First-principles data

the (100) tetragonal BaGeMn surface (P4/nmm) (7.9 Å slab) was studied in DFT-PBE (remark: doubtful: this method may have relaxed the cell to another structure than the given one), where its vacuum work function equals 2.43 eV.
Within DFT-PBEsol, the (11-20) rhombohedral germanium carbide surface (R-3m) (13.0 Å slab) is found to have a vacuum work function of 4.48 eV.
Within DFT (r2SCAN), a slab model of the (100) surface of AgCuIn4 (approximately 10 Å thick, with Al on the outermost In sites) is found to have a vacuum work function of 4.21 eV.
In the lab, TiSi2 (Fddd) shows a work function of 3.95 eV. Within DFT-PBEsol, the (100) C54-titanium disilicide surface (6.0 Å slab) is found to have a vacuum work function of 4.03 eV.
Measurements on TaSi2 (P6222) find a work function of 4.71 eV (298 K). Within DFT-PBE, the (0001) C40 tantalum disilicide surface (P6_422) (6.6 Å slab) is found to have a vacuum work function of 4.37 eV.
Within vdW-DF-C09, the (100) orthorhombic Pt2Si2TiZr surface (Pmn2_1) (5.8 Å slab) is found to have a vacuum work function of 4.31 eV.
Within RPBE, the (010) orthorhombic nickel monophosphide surface (Pbca) (10.3 Å slab) is found to have a vacuum work function of 4.97 eV.
Within DFT-PBEsol, the (110) surface of BeCo (Pm-3m) (10.9 Å film) is found to have a vacuum work function of 5.07 eV.
Experimentally, PdSe2 (puckered pentagonal layered, Pbca) has a work function of 4.88 eV (film, 20 layers, Kelvin probe force microscopy). The (001) surface of PdSe2 (Pa-3) (9.2 Å film) was studied in DFT (LDA), where its vacuum work function equals 4.99 eV.
the (001) monoclinic Al5Ni surface (P2/m) (6.6 Å slab) was studied in DFT (r2SCAN), where its vacuum work function equals 4.13 eV.
Within optB88-vdW, the (110) surface of MnFeNi2 (Pmmm) (8.3 Å film) is found to have a vacuum work function of 4.48 eV.
Within PBE+D3(BJ), a nanosheet of monoclinic NbS2Se2Sn (Cm) (2 layers thick) is found to have a vacuum work function of 5.50 eV.